First-principles data

Task: estimate the GGA-PBEsol result for InAl₂P₃ (#156) (-1.2% isotropic strain within the (0001) plane).
Answer: low-frequency dielectric constant 11

Q: What does SCAN give for a two-dimensional (2D) nanosheet of TiPt₂S₂Se₄ (uniaxial strain of -1% parallel to the shortest primitive vector) (remark: doubtful: the k-points may have missed a band edge, or a crossing of bands)?
A: The electron effective mass m* is 0.45 m_0.

Task: estimate the GGA-PBE result for NbSn₂S₆ (#164).
Answer: electronic DOS in a window of about ±0.2 eV centered on the Fermi energy 0.293 states/eV per atom

Task: estimate the LDA result for ordered In₀.₇₅Ga₀.₂₅Sb (#215).
Answer: polycrystalline shear modulus in the Voigt-Reuss-Hill approximation 23.35 GPa, VRH-averaged elastic modulus E 60.34 GPa, C11 69.99 GPa, C12 37.46 GPa, C44 29.77 GPa and Poisson's ratio (Voigt–Reuss–Hill average) 0.292

Task: estimate the GGA-PBE result for Al4P3As (R3m) (-3% uniaxial strain along [1-100], other dimensions held).
Answer: electron effective mass m* 0.33 m_0

Q: What does GGA-PBEsol give for Ba₃ZrTi₂O₉ (#99) (external pressure of 5 GPa)?
A: The computed lowest direct bandgap is 1.967 eV.

Task: estimate the PW91 result for NiAs-type NbS.
Answer: electronic DOS in a window of about ±0.2 eV centered on the Fermi energy 1.325 states/eV per atom and average Fermi velocity 2.849 10⁵ m/s

Task: estimate the GGA-PBEsol result for Nb₂HfCN₂ (#139).
Answer: E_form -1.2 eV per atom

Q: What does GGA-PBEsol give for orthorhombic perovskite LaScO₃ (ε_[100] = +3%, uniaxial)?
A: The V/N is 13 Å^3/atom.
In experiments on unstrained LaScO3 (Pnma), the volume is 13.31 Å³/atom (diffraction).

Q: What does r²SCAN give for Y₂Sc₂GaN₅ (#160)?
A: The E_form is -1.7 eV per atom.

Q: What does r²SCAN give for RbGeBr2I (P4/mmm)?
A: The V/N is 36 Å^3/atom.

Task: estimate the PBE0@PBE result for ordered Sn₀.₅Ge₀.₅O₂ (#31) (ε = +2% along [100], all other strain components zero).
Answer: computed lowest direct bandgap 3.202 eV